DFT results

[PBE+U] titanium orthosilicate in F-43m (remark: without LO-TO splitting): top zone-centre optical mode = 1051 cm⁻¹
[DFT (PBE)] KNa2Cl3 in Immm (remark: without LO-TO splitting): top zone-centre optical mode = 200 cm⁻¹
[DFT (PBEsol)] In5BP6 in Cm (remark: without LO-TO splitting): top zone-centre optical mode = 581 cm⁻¹
[DFT (PBE)] HfSiC2 in P63mc, on the lattice of TiSiC2 (remark: without LO-TO splitting): top zone-centre optical mode = 930 cm⁻¹
[DFT (PBEsol)] Mg5ZnO6 in Cmmm, (001) plane strained biaxially by -1% (remark: without LO-TO splitting): top zone-centre optical mode = 574 cm⁻¹
[PET-OMat-S+D3(BJ) (machine-learned potential)] TlMgLaMoO6 in F-43m (remark: without LO-TO splitting): top zone-centre optical mode = 790 cm⁻¹
[DFT (PBE)] ordered Ga0.5Sc0.5N in P3m1 (remark: without LO-TO splitting): top zone-centre optical mode = 601 cm⁻¹
[PET-OMat-S (machine-learned potential)] HfTaN2 in P-6m2 (remark: without LO-TO splitting): top zone-centre optical mode = 557 cm⁻¹
[MACE-MPA-0 (machine-learned potential)] HfGe2VO8 in C222 (remark: without LO-TO splitting): top zone-centre optical mode = 763 cm⁻¹
[AM05] rock-salt ZrN in Fm-3m (remark: without LO-TO splitting): top zone-centre optical mode = 500 cm⁻¹
[DFT (PBEsol)] WSiGe in P3212, uniaxially strained by -1.5% along [0001] (remark: without LO-TO splitting): top zone-centre optical mode = 377 cm⁻¹
[DFT (PBE)] TaV2C3 in P-6m2 (remark: without LO-TO splitting): top zone-centre optical mode = 780 cm⁻¹
[PBE+D3(BJ)] SnGeS2Se2 in Pm, ε = +2.4% along [001], all other strain components zero (remark: without LO-TO splitting): top zone-centre optical mode = 320 cm⁻¹
[MEAM (force field)] hcp yttrium in P63/mmc, uniaxially strained by +1.5% along [11-20] (remark: without LO-TO splitting): top zone-centre optical mode = 138 cm⁻¹
[MACE-MPA-0 (machine-learned potential)] Fe2PtCo in Pmmm (remark: without LO-TO splitting): top zone-centre optical mode = 218 cm⁻¹
[PET-OMAD-S+D3(BJ) (machine-learned potential)] high cristobalite (silica), (111) plane strained biaxially by +0.5% (remark: without LO-TO splitting): top zone-centre optical mode = 1178 cm⁻¹; vs lab value: unstrained SiO2 (rutile (stishovite), P42/mnm): highest zone-centre phonon 967 cm⁻¹ (Raman scattering)
[rigid-ion Morse (force field)] SnGeSi2O8 in Imm2 (remark: without LO-TO splitting): top zone-centre optical mode = 1025 cm⁻¹
[rev-vdW-DF2] delta-niobium nitride (remark: without LO-TO splitting): top zone-centre optical mode = 402 cm⁻¹
[PET-OMat-S (machine-learned potential)] trigonal selenium in P3221 (remark: without LO-TO splitting): top zone-centre optical mode = 227 cm⁻¹; vs lab value: highest zone-centre phonon 238 cm⁻¹ (trigonal, A1 mode, Raman)
[DFT (PBEsol)] cubic strontium titanate, uniaxially strained by +2.4% along [110] (remark: without LO-TO splitting): top zone-centre optical mode = 534 cm⁻¹; vs lab value: unstrained SrTiO3 (cubic perovskite, Pm-3m): highest zone-centre phonon 546 cm⁻¹ (earlier experimental reports)
[PET-OMat-S (machine-learned potential)] PdNi2 in Immm (remark: without LO-TO splitting): top zone-centre optical mode = 228 cm⁻¹
[DFT (PBEsol)] fluorite-type Al2Cu in Fm-3m (remark: without LO-TO splitting): top zone-centre optical mode = 287 cm⁻¹
[DFT (PBE)] B1 indium nitride, at the lattice parameters of ScN (remark: without LO-TO splitting): top zone-centre optical mode = 374 cm⁻¹; vs lab value: InN (F-43m): highest zone-centre phonon 457 cm⁻¹ (film, Raman scattering)
[PET-MAD-S 1.6 (machine-learned potential)] TiMoCSi in R3m (remark: without LO-TO splitting): top zone-centre optical mode = 629 cm⁻¹